ordered In0.4Ga0.6N (space group I-4m2, No. 119)
functional: DFT-r2SCAN
lattice parameter along the a axis: 3.307 Å
cell parameter along the c axis: 23.68 Å

Sc3O (space group R-3c), La substituting for Sc, 1 in 24
functional: DFT-r2SCAN
lattice parameter along the a axis: 5.658 Å
cell parameter along the c axis: 15.59 Å
⟨d_NN⟩ (dopant site, 2-fold coordination): 2.519 Å
volume change per atom: 2.087 %

Y2GeO5 (space group C2/c)
functional: DFT-HSE06
lattice parameter along the a axis: 14.82 Å
b lattice parameter: 6.860 Å
cell parameter along the c axis: 10.52 Å
conventional unit cell angle β: 121.8 deg
experiment: b = 6.829 Å (300 K, powder XRD, on the paper's own axes)

selenium trioxide (space group R-3c, No. 167)
functional: DFT-r2SCAN
lattice parameter along the a axis: 4.650 Å
cell parameter along the c axis: 12.23 Å
ρ: 5.521 g/cm3
mean NN distance: 1.813 Å
average nearest-neighbor distance around Se (CN = 6): 1.813 Å
experiment: SeO3 (tetragonal, P-421c): density 3.44 g/cm³ (298 K)

SrTa4O11 (space group P6322), Te substituting for Ta (site 2 of 2), 1 in 8
functional: DFT-PBEsol
lattice parameter along the a axis: 6.314 Å
cell parameter along the c axis: 12.34 Å
⟨d_NN⟩ (dopant site, 6-fold coordination): 2.052 Å
volume change per atom: 1.209 %

Ca2GeP2 (space group Cmc2_1, No. 36)
functional: DFT-r2SCAN
lattice parameter along the a axis: 3.816 Å
b lattice parameter: 19.00 Å
cell parameter along the c axis: 6.205 Å

Ca4Zn3In (space group I4/mmm, No. 139)
functional: DFT-r2SCAN
lattice parameter along the a axis: 5.268 Å
cell parameter along the c axis: 14.69 Å

Ti3C2Si (space group P6_3/mmc, No. 194), point defect Sb(Si), substitution level 1/8
functional: DFT-r2SCAN
lattice parameter along the a axis: 3.076 Å
cell parameter along the c axis: 17.79 Å
⟨d_NN⟩ (dopant site, 6-fold coordination): 2.782 Å
volume change per atom: 1.219 %

HfH2Se2 (space group P-1, No. 2)
functional: DFT-r2SCAN
lattice parameter along the a axis: 3.776 Å
b lattice parameter: 3.776 Å
cell parameter along the c axis: 9.524 Å

bismuth indate (space group Pnma, No. 62)
functional: DFT-r2SCAN
lattice parameter along the a axis: 6.038 Å
b lattice parameter: 8.126 Å
cell parameter along the c axis: 5.600 Å
experiment: a = 5.955, b = 8.386, c = 5.602 Å (diffraction, on the paper's own axes)

KCuS (space group Pnma)
functional: DFT-HSE06
lattice parameter along the a axis: 10.76 Å
b lattice parameter: 5.371 Å
cell parameter along the c axis: 6.295 Å

MnPt2Se6, P substituting for Se (next to 1 Mn and 2 Pt) in a sheet, 1 in 18
functional: DFT-r2SCAN
lattice parameter along the a axis: 3.662 Å
b lattice parameter: 19.03 Å
z_max − z_min of the atomic positions: 2.816 Å
⟨d_NN⟩ (dopant site, 3-fold coordination): 2.348 Å
relative change in area per atom: 0.369 %

AuSnSb (space group P3m1)
functional: DFT-r2SCAN
lattice parameter along the a axis: 4.130 Å
cell parameter along the c axis: 5.077 Å

yttrium(III) sulfide (space group Pnma, No. 62)
functional: DFT-HSE06
lattice parameter along the a axis: 10.61 Å
b lattice parameter: 3.863 Å
cell parameter along the c axis: 10.47 Å
ρ: 4.242 g/cm3
mean NN distance: 2.769 Å
minimum distance between any two atoms: 2.738 Å
experiment: Y2S3 (monoclinic, P21/m): density 3.87 g/cm³ (theoretical density)

TaNbCN (space group P3m1, No. 156)
functional: DFT-r2SCAN
lattice parameter along the a axis: 2.999 Å
cell parameter along the c axis: 5.734 Å

SrSnO3 (space group P21/m)
functional: DFT-r2SCAN
lattice parameter along the a axis: 6.242 Å
b lattice parameter: 4.104 Å
cell parameter along the c axis: 6.821 Å

CsK2CoO2 (space group I4/mmm, No. 139), point defect Rb(Cs), substitution level 1/5
functional: DFT-r2SCAN
lattice parameter along the a axis: 5.267 Å
cell parameter along the c axis: 9.660 Å
⟨d_NN⟩ (dopant site, 2-fold coordination): 3.085 Å
volume change per atom: -0.633 %

pyrite-type SiN2, point defect Bi(Si), substitution level 1/16
functional: DFT-HSE06
lattice parameter along the a axis: 4.490 Å
⟨d_NN⟩ (dopant site, 6-fold coordination): 2.177 Å
volume change per atom: 4.736 %

Ru3CuAl6 (space group Amm2, No. 38)
functional: DFT-r2SCAN
lattice parameter along the a axis: 4.341 Å
b lattice parameter: 4.342 Å
cell parameter along the c axis: 14.38 Å
ρ: 6.478 g/cm3
mean NN distance: 2.536 Å
minimum distance between any two atoms: 2.498 Å

MgCo2Sn (space group P4/mmm, No. 123), point defect In(Sn), substitution level 1/8
functional: DFT-r2SCAN
lattice parameter along the a axis: 4.247 Å
cell parameter along the c axis: 3.163 Å
⟨d_NN⟩ (dopant site, 14-fold coordination): 2.832 Å
volume change per atom: 3.114 %

Ag2SnSeTe2 (space group Cm, No. 8), point defect Cd(Ag), substitution level 1/12
functional: DFT-PBEsol
lattice parameter along the a axis: 7.604 Å
b lattice parameter: 13.32 Å
cell parameter along the c axis: 7.300 Å
⟨d_NN⟩ (dopant site, 4-fold coordination): 2.784 Å
volume change per atom: 0.933 %

LaCoIn5 (space group P4/mmm, No. 123), point defect Mn(Co), substitution level 1/4
functional: DFT-r2SCAN
remark: doubtful
lattice parameter along the a axis: 4.694 Å
cell parameter along the c axis: 7.628 Å
⟨d_NN⟩ (dopant site, 8-fold coordination): 2.816 Å
volume change per atom: 2.495 %

RbLi2YCl6 (space group R-3, No. 148)
functional: DFT-HSE06
lattice parameter along the a axis: 6.595 Å
cell parameter along the c axis: 23.62 Å
ρ: 2.245 g/cm3
mean NN distance: 2.625 Å
minimum distance between any two atoms: 2.536 Å

CaIrO3-type magnesium metasilicate, point defect Cr(Si), 8.33% Cr doping
functional: DFT-HSE06
lattice parameter along the a axis: 2.692 Å
b lattice parameter: 9.100 Å
cell parameter along the c axis: 6.671 Å
⟨d_NN⟩ (dopant site, 6-fold coordination): 1.888 Å
volume change per atom: 1.034 %